DFT results

According to DFT (PBEsol), InBN2 (#160) has a ρ of 6.124 g/cm3, an average distance from each atom to its closest neighbor of 1.701 Å, a cell parameter a of 3.050 Å, a c-axis lattice parameter of 15.52 Å and an average B-site bond length (4 nearest neighbors) of 1.741 Å.
In experiments on CuAlSe2 (I-42d), the density is 4.7 g/cm³ (chalcopyrite) and a = 5.617, c = 10.92 Å (chalcopyrite, 298 K). According to DFT (PBE), chalcopyrite CuAlSe2 has a ρ of 4.616 g/cm3, an average distance from each atom to its closest neighbor of 2.436 Å, a cell parameter a of 5.658 Å, a c-axis lattice parameter of 11.17 Å and an average Al-site bond length (4 nearest neighbors) of 2.432 Å.
According to r2SCAN meta-GGA, Sc2PbSnO6 (#123) has a ρ of 6.022 g/cm3, an average distance from each atom to its closest neighbor of 2.136 Å, a cell parameter a of 4.141 Å, a c-axis lattice parameter of 8.232 Å and an average Sc-site bond length (12 nearest neighbors) of 2.936 Å.
According to DFT (PBE), CsAu3O2 (P-3m1) has a ρ of 7.231 g/cm3, an average distance from each atom to its closest neighbor of 2.355 Å, a cell parameter a of 6.177 Å, a c-axis lattice parameter of 5.253 Å and an average Au-site bond length (2 nearest neighbors) of 2.042 Å.
At the DFT (PBE) level, C15 LaNi2 (#227) (-3% (001) biaxial strain) shows a ρ of 8.688 g/cm3, an average distance from each atom to its closest neighbor of 2.681 Å, a shortest Ni–X distance (X in the first shell) of 2.529 Å, a longest center-to-vertex distance in the Ni coordination polyhedron of 2.620 Å and a relative change in the (001) interplanar spacing of 3.810 %.
At the DFT (PBEsol) level, FeNi3 (#47) shows a ρ of 9.093 g/cm3, an average distance from each atom to its closest neighbor of 2.449 Å, a cell parameter a of 2.456 Å, a b lattice parameter of 3.492 Å, a c-axis lattice parameter of 4.939 Å and an average Fe-site bond length (12 nearest neighbors) of 2.469 Å.
At the DFT (PBEsol) level, Sr2HfPbO6 (#25) shows a ρ of 7.516 g/cm3, an average distance from each atom to its closest neighbor of 2.166 Å, a cell parameter a of 4.141 Å, a b lattice parameter of 8.305 Å, a c-axis lattice parameter of 4.220 Å and an average Pb-site bond length (6 nearest neighbors) of 2.114 Å.
According to rev-vdW-DF2, ZnSn2GeO4 (#8) has a ρ of 5.999 g/cm3, an average distance from each atom to its closest neighbor of 2.020 Å, a cell parameter a of 4.989 Å, a b lattice parameter of 4.518 Å, a c-axis lattice parameter of 10.98 Å and a cell angle beta (conventional cell) of 100.5 °.
According to DFT (PBE), Al3N2Sb (#156) has a ρ of 4.063 g/cm3, an average distance from each atom to its closest neighbor of 2.051 Å, a cell parameter a of 3.116 Å, a c-axis lattice parameter of 11.22 Å and an average Sb-site bond length (4 nearest neighbors) of 3.028 Å.
According to DFT (PBE), Fe4Co3Pt (Cmmm) has a ρ of 10.08 g/cm3, an average distance from each atom to its closest neighbor of 2.483 Å, a cell parameter a of 5.879 Å, a b lattice parameter of 11.62 Å, a c-axis lattice parameter of 2.871 Å and an average Pt-site bond length (14 nearest neighbors) of 2.734 Å.
According to DFT (PBE), ScLuAl2O6 (#121) has a ρ of 6.311 g/cm3, an average distance from each atom to its closest neighbor of 1.936 Å, a cell parameter a of 5.176 Å, a c-axis lattice parameter of 7.266 Å and an average Sc-site bond length (12 nearest neighbors) of 2.597 Å.
At the r2SCAN meta-GGA level, Tl2TeI6 (#225) shows a ρ of 5.600 g/cm3, an average distance from each atom to its closest neighbor of 3.188 Å, a cell parameter a of 11.55 Å and an average Tl-site bond length (12 nearest neighbors) of 4.082 Å.
Experiment gives unstrained Rb3Bi (cubic, Fm-3m) a density of 4.27 g/cm³ (X-ray density). According to r2SCAN meta-GGA, cubic Rb3Bi (uniaxial strain ∥ [110]: +0.8%) has a ρ of 4.221 g/cm3, an average distance from each atom to its closest neighbor of 3.897 Å, a shortest Rb–X distance (X in the first shell) of 3.896 Å, a longest center-to-vertex distance in the Rb coordination polyhedron of 3.910 Å and a mean transverse strain ε_trans of -0.231 %.
At the r2SCAN meta-GGA level, TaCu (#166) shows a ρ of 13.21 g/cm3, an average distance from each atom to its closest neighbor of 2.781 Å, a cell parameter a of 2.781 Å, a c-axis lattice parameter of 13.77 Å and an average Ta-site bond length (12 nearest neighbors) of 2.791 Å.
As measured, ZnSiN2 (Pna21) has a = 5.246, b = 6.28, c = 5.022 Å (powder XRD, on the paper's own axes). According to DFT (PBE), orthorhombic ZnSiN2 (#33) has a ρ of 4.772 g/cm3, an average distance from each atom to its closest neighbor of 1.828 Å, a cell parameter a of 5.283 Å, a b lattice parameter of 6.310 Å, a c-axis lattice parameter of 5.073 Å and an average Si-site bond length (4 nearest neighbors) of 1.759 Å.
According to DFT (PBE), SbCrN (#129) has a ρ of 6.273 g/cm3, an average distance from each atom to its closest neighbor of 2.010 Å, a cell parameter a of 3.375 Å, a c-axis lattice parameter of 8.728 Å and an average Sb-site bond length (5 nearest neighbors) of 2.473 Å.
At the DFT (PBEsol) level, NdAuAl (#194) shows a ρ of 9.406 g/cm3, an average distance from each atom to its closest neighbor of 2.832 Å, a cell parameter a of 4.591 Å, a c-axis lattice parameter of 7.121 Å and an average Al-site bond length (3 nearest neighbors) of 2.651 Å.
Experiment gives LuGaO3 (phase not stated) a density of 8.8 g/cm³. According to DFT (PBE), LuGaO3 (C2/m) has a ρ of 7.387 g/cm3, an average distance from each atom to its closest neighbor of 1.927 Å, a cell parameter a of 13.23 Å, a b lattice parameter of 3.313 Å, a c-axis lattice parameter of 6.120 Å and a cell angle beta (conventional cell) of 101.2 °.
Experiment gives CdO (halite type, Fm-3m) a density of 8.21 g/cm³. At the PBE+D3(BJ) level, CdO (#129) shows a ρ of 7.669 g/cm3, an average distance from each atom to its closest neighbor of 2.276 Å, a cell parameter a of 4.200 Å, a c-axis lattice parameter of 3.152 Å and an average Cd-site bond length (4 nearest neighbors) of 2.276 Å.
At the DFT (PBE) level, Ba2H3NS6 (P-62m) shows a ρ of 3.021 g/cm3, an average distance from each atom to its closest neighbor of 1.785 Å, a cell parameter a of 8.290 Å, a c-axis lattice parameter of 4.470 Å and an average first-shell bond length around the S site of 1.519 Å.
According to DFT (PBE), ZrMoNiSi2 (#119) has a ρ of 6.505 g/cm3, an average distance from each atom to its closest neighbor of 2.486 Å, a cell parameter a of 3.813 Å, a c-axis lattice parameter of 10.61 Å and an average Mo-site bond length (4 nearest neighbors) of 2.418 Å.
In experiments on Cs2RbBiF6 (Fm-3m), a = 9.72 Å (diffraction). At the DFT-LDA level, Cs2RbBiF6 (#225) shows a ρ of 5.139 g/cm3, an average distance from each atom to its closest neighbor of 2.486 Å, a cell parameter a of 9.552 Å and an average Rb-site bond length (6 nearest neighbors) of 2.556 Å.
At the DFT (PBEsol) level, TaV2Si3C6 (#156) shows a ρ of 5.437 g/cm3, an average distance from each atom to its closest neighbor of 1.917 Å, a cell parameter a of 3.143 Å, a c-axis lattice parameter of 15.68 Å and an average V-site bond length (4 nearest neighbors) of 1.931 Å.
In the lab, LuAlO3 (perovskite, Pnma) shows a density of 8.3 g/cm³ (single crystal, Ce-activated). According to DFT (PBE), LuAlO3 (#8) has a ρ of 7.325 g/cm3, an average distance from each atom to its closest neighbor of 1.921 Å, a cell parameter a of 11.88 Å, a b lattice parameter of 3.198 Å, a c-axis lattice parameter of 5.977 Å and a cell angle beta (conventional cell) of 93.60 °.